How well do first-principles methods describe EuTl3 (Pm-3m)?

Volume
- calculated, r²SCAN: 28.54 Å³/atom
- calculated, MACE-MPA-0 (machine-learned potential): 29.99 Å³/atom
- calculated, GGA-PBEsol: 26.94 Å³/atom
- calculated, GGA-PBE: 29.53 Å³/atom
- lab: 26.26 Å³/atom (diffraction)

Lattice constant a
- calculated, GGA-PBEsol: 4.759 Å
- lab: 4.718 Å (diffraction)